{"compound": "ZnSe", "space_group": "P4_2/mnm", "method": "r2SCAN", "atomic volume [Å^3/atom]": 23.9, "measured": "ZnSe (F-43m): volume 22.55 Å³/atom (diffraction)"}
{"compound": "ZnS", "space_group": "P63mc", "system": "+0.75% uniaxial strain along [1-100]", "method": "r2SCAN", "atomic volume [Å^3/atom]": 19.6, "measured": "unstrained ZnS (16-layer polytype, P63mc): volume 19.78 Å³/atom (diffraction)"}
{"compound": "Ce2GeCl2", "space_group": "P-3m1", "method": "rev-vdW-DF2", "atomic volume [Å^3/atom]": 27.9}
{"compound": "PbReF6", "space_group": "R-3m", "method": "PBEsol", "atomic volume [Å^3/atom]": 13.8}
{"compound": "C5H3BrN2Se2", "space_group": "P1", "system": "at 4 GPa", "method": "rVV10", "atomic volume [Å^3/atom]": 12.6}
{"compound": "Ge7Si4C3", "space_group": "R3m", "system": "biaxial ε_∥ = +0.8%, (0001) plane", "method": "r2SCAN", "atomic volume [Å^3/atom]": 17.4}
{"compound": "gamma-WO3", "system": "biaxial ε_∥ = +0.5%, (010) plane", "method": "SevenNet-l3i5 (machine-learned potential)", "atomic volume [Å^3/atom]": 14.5, "measured": "unstrained WO3 (P21/c): volume 13.24 Å³/atom (diffraction)"}
{"compound": "Ni3B2", "space_group": "Imma", "method": "PET-OMat-S (machine-learned potential)", "atomic volume [Å^3/atom]": 9.4}
{"compound": "Pb7SnS6Se2", "space_group": "C2/m", "method": "HSE06", "atomic volume [Å^3/atom]": 27.0}
{"compound": "Dy3V13C2", "space_group": "P6/mmm", "method": "PBE", "atomic volume [Å^3/atom]": 15.3}
{"compound": "Ga5Al3Se7S", "space_group": "P3m1", "system": "under an applied pressure of 1.5 GPa", "method": "rev-vdW-DF2", "atomic volume [Å^3/atom]": 23.5}
{"compound": "C8H9NSe", "space_group": "P-1", "system": "biaxial ε_∥ = +1.5%, (001) plane", "method": "PET-OMat-S+D3(BJ) (machine-learned potential)", "atomic volume [Å^3/atom]": 10.2}
{"compound": "SrIrGe3", "space_group": "I4mm", "method": "PBEsol", "atomic volume [Å^3/atom]": 20.0}
{"compound": "Ta3Os", "space_group": "Pm-3n", "method": "PBEsol", "atomic volume [Å^3/atom]": 16.7}
{"compound": "CoPt", "space_group": "P-3m1", "system": "+0.5% biaxial strain in the (0001) plane", "method": "SevenNet-l3i5 (machine-learned potential)", "remark": "doubtful: it relaxed to a cell whose proportions differ from the given one's by over 8%", "atomic volume [Å^3/atom]": 14.1, "measured": "unstrained CoPt (P4/mmm): volume 13.34 Å³/atom (diffraction)"}
{"compound": "Sn2MnSe3S3", "space_group": "Cm", "system": "biaxial ε_∥ = +1%, (001) plane", "method": "r2SCAN+rVV10", "atomic volume [Å^3/atom]": 23.7}
{"compound": "Ga4B3N6P", "space_group": "R3m", "method": "r2SCAN", "atomic volume [Å^3/atom]": 10.0}
{"compound": "Zr2CrRh", "space_group": "Cmmm", "method": "MACE-MPA-0 (machine-learned potential)", "atomic volume [Å^3/atom]": 17.5}
{"compound": "C16H11BrO", "space_group": "P2_1/c", "system": "under an applied pressure of 1 GPa", "method": "r2SCAN+D3(BJ)-ATM", "atomic volume [Å^3/atom]": 9.7, "measured": "C16H11BrO (P21/c) at ambient pressure: volume 10.64 Å³/atom (153 K, diffraction)"}
{"compound": "Ag7Cd", "space_group": "Fmmm", "method": "PBEsol", "atomic volume [Å^3/atom]": 17.0}
{"compound": "Ba2HfTaO6", "space_group": "P4/mmm", "system": "biaxial ε_∥ = -2%, (110) plane", "method": "BEEF-vdW", "atomic volume [Å^3/atom]": 14.1}
{"compound": "CoS", "space_group": "I4/m", "method": "r2SCAN", "atomic volume [Å^3/atom]": 13.7, "measured": "CoS (P63/mmc): volume 12.66 Å³/atom (diffraction)"}
{"compound": "MoP2", "space_group": "Pa-3", "method": "PBEsol", "atomic volume [Å^3/atom]": 17.2}
{"compound": "CrMoP2", "space_group": "P-6m2", "system": "P-6m2 ordering, 6% unlike pairs", "method": "PET-OMat-S (machine-learned potential)", "atomic volume [Å^3/atom]": 13.5}
{"compound": "MgLa2SnO6", "space_group": "R-3", "method": "MACE-MPA-0 (machine-learned potential)", "atomic volume [Å^3/atom]": 13.1}
{"compound": "C18H24N2O4", "space_group": "P-1", "system": "under an applied pressure of 2 GPa", "method": "rVV10", "atomic volume [Å^3/atom]": 7.7, "measured": "C18H24N2O4 (P-1) at ambient pressure: volume 9.02 Å³/atom (93 K, diffraction)"}
{"compound": "anti-CdI2-type Ti2O", "method": "SevenNet-l3i5 (machine-learned potential)", "atomic volume [Å^3/atom]": 12.3}
{"compound": "Al3B2P3As2", "space_group": "R3m", "method": "PET-MAD-S 1.6 (machine-learned potential)", "atomic volume [Å^3/atom]": 17.8}
{"compound": "InYSe2", "space_group": "Cccm", "method": "PBEsol", "atomic volume [Å^3/atom]": 24.3}
{"compound": "Mo3Sb", "space_group": "Pm-3n", "system": "biaxial ε_∥ = +3%, (001) plane", "method": "r2SCAN", "atomic volume [Å^3/atom]": 17.2}
{"compound": "Ru9Ni", "space_group": "P-6m2", "system": "biaxial ε_∥ = -1.2%, (0001) plane", "method": "r2SCAN", "atomic volume [Å^3/atom]": 13.1}
{"compound": "Li2Nb2SeS5", "space_group": "Cm", "method": "PBEsol", "atomic volume [Å^3/atom]": 17.1}